First-principles data

Calculations on Co2Mn2W3O13 in Cmm2 with DFT-PBE yield an average volume per atom of 30 Å^3/atom.
Calculations on La<sub>2</sub>MgAl<sub>2</sub> in P4/mbm with DFT-r2SCAN yield a ΔE<sub>f</sub> of -0.3 eV per atom.
With DFT-HSE06, we obtain for BaAuBr in Pnma a calculated band gap of 1.0 eV.
Calculations on Cr2O3F in Pc with r2SCAN+U yield a calculated band gap of 0.0 eV.
With DFT-PBE, we obtain for LaSnSbP in P4/nmm a ΔE<sub>f</sub> of -0.7 eV per atom.
Calculations on Ba<sub>2</sub>SrCl<sub>6</sub> in Immm (gap: G0W0) with the Bethe-Salpeter equation (on r2SCAN's bands, from G0W0's gap) yield a calculated lowest dipole-allowed excitonic transition energy (using the G_0W_0 gap) of 7.52 eV.
Calculations on Mn<sub>5</sub>Co<sub>4</sub>B<sub>3</sub> in Amm2 with DFT-r2SCAN yield a maximum local moment m<sub>max</sub> of 3.58 μ_B, a μ<sub>0M</sub> of 2.05 T, a magnitude of the spin polarisation of the Fermi-level density of states of 10 % and an energy of the lowest non-ferromagnetic order relative to the ferromagnetic state of 9 meV per magnetic atom.
Calculations on CaScO<sub>2</sub>(NO<sub>2</sub>) in Cmm2 with DFT-HSE06 yield a calculated smallest valence-to-conduction band separation at the same k-point of 3.48 eV, a ρ<sub>calc</sub> of 2.93 g/cm3 and an energy relative to competing phases of 173 meV per atom.
Calculations on UGeSe in I4/mmm with DFT-r2SCAN yield an average volume per atom of 23 Å^3/atom. In the lab, UGeSe (I4/mmm) shows a volume of 21.87 Å³/atom (diffraction).
With r2SCAN+U, we obtain for LiBe<sub>2</sub>FeO<sub>4</sub> in R-3m a ρ<sub>calc</sub> of 3.72 g/cm3 and an energy relative to competing phases of 121 meV per atom.
With DFT-HSE06, we obtain for LiCrTcO4 in Imm2 a calculated band gap of 3.0 eV.
With DFT-PBE, we obtain for TbB<sub>2</sub>C in Pbam a ρ<sub>calc</sub> of 7.34 g/cm3, an energy relative to competing phases of -13 meV per atom and a N(E<sub>F</sub>) of 0.21 per eV per atom.
With DFT-HSE06, we obtain for Rb2Fe4Se3S3 in Pm an average volume per atom of 28 Å^3/atom.
Calculations on Hg2O in C2/c with r2SCAN+rVV10 yield an average volume per atom of 21 Å^3/atom.
With DFT-PBE, we obtain for Y<sub>2</sub>Ir<sub>3</sub>PtGa<sub>4</sub> in P-4m2 a ΔE<sub>f</sub> of -0.8 eV per atom.
Calculations on Sc<sub>2</sub>Rh<sub>5</sub>SiB<sub>2</sub> in P4/mbm with DFT-r2SCAN yield a net magnetization of 0.0 μB/atom.
With r2SCAN+U, we obtain for Tl<sub>2</sub>CuGaF<sub>6</sub> in I4/mmm (no spin) a ρ<sub>calc</sub> of 7.18 g/cm3.
With DFT-r2SCAN, we obtain for NaO<sub>3</sub> (sodium ozonide) in Imm2 a maximum local moment m<sub>max</sub> of 0.30 μ_B, a μ<sub>0M</sub> of 0.00 T and an energy of the lowest non-ferromagnetic order relative to the ferromagnetic state of -5 meV per magnetic atom.
With DFT-r2SCAN, we obtain for CuFeSeS in I-4m2 an average volume per atom of 20 Å^3/atom.
Calculations on RbTlBr<sub>4</sub> in I4<sub>1</sub>/a with r2SCAN+rVV10 yield an average volume per atom of 37 Å^3/atom.
Calculations on half-Heusler NaMgP with r2SCANh yield a ΔE<sub>f</sub> of -0.7 eV per atom.
With DFT-r2SCAN, we obtain for ThCuAl in P-62m a ΔE<sub>f</sub> of -0.4 eV per atom.
Calculations on NaAs<sub>4</sub>O<sub>6</sub>Br in C2/m with r2SCAN+rVV10 yield an average volume per atom of 17 Å^3/atom. Experimentally, NaAs4O6Br (Pnma) has a volume of 16.65 Å³/atom (diffraction).
With DFT-r2SCAN, we obtain for LuScS3 in Pnma a ΔE<sub>f</sub> of -2.2 eV per atom.